According to HSE06, hexagonal CaCuP (P6$_{3}$/mmc) has a calculated VBM–CBM gap of 0.59 eV. Measurements on CaCuP (hexagonal, planar Cu-P sheets, P63/mmc) find a band gap of 0.9 eV (film, optical transmission and reflection).

At the HSE06 level, Li2SiO3 (P31) shows a calculated lowest direct bandgap of 7.26 eV.

According to r2SCAN+U, rhombohedral CdCo$_{3}$NiO$_{8}$ (R$\bar{3}$m) has a heat of formation of -1.01 eV per atom.

According to r2SCAN+rVV10, orthorhombic Br$_{2}$CdO$_{2}$Pb$_{2}$ (Cmc2$_{1}$) has a net magnetization of 0.00 Bohr magnetons per atom.